Computed values

Compound & Space group & Case & Method & Remark & Result & experiment \\
\hline
L10 NiFe & - & - & HSE & doubtful: it relaxed to a cell whose proportions differ from the given one's by over 8% & lowest optical phonon at the zone centre (negative if imaginary) 219.0 cm⁻¹ & - \\
In2GaAs2Bi & Cm & - & r²SCAN & - & density of states within about 0.2 eV of the Fermi level 0.024 states/eV per atom & - \\
hexagonal Ti-Co compound Ti$_{3}$Co & P6$_{3}$/mmc, #194 & using the Ti$_{3}$Ga cell parameters & PET-OMat-S (machine-learned potential) & without LO-TO splitting & top optical phonon 288 cm⁻¹ & - \\
trigonal sodium thallium sulfide NaTlS & P3m1, #156 & - & HSE & - & mean electron mass 0.23 electron masses & - \\
cubic Pt-Pd compound Pt$_{7}$Pd & Fm-3m, #225 & - & HSE & - & bulk modulus 265 GPa & - \\
MgAuGaSe3 & Cm & - & r²SCAN+D3(BJ) & doubtful: the gap is so narrow that the bands may be crossed or inverted & calculated smallest direct gap 0.145 eV & - \\
rock-salt cesium fluoride & - & -0.8% uniaxial deformation along [001] & GGA-PBEsol & without LO-TO splitting & top optical phonon 128 cm⁻¹ & CsF (Fm-3m): highest zone-centre phonon = 127 cm⁻¹ (film, far-infrared transmission) \\
monoclinic SrAgI$_{2}$Br & C2, #5 & - & GGA-PBEsol & - & mean electron mass 0.25 electron masses & - \\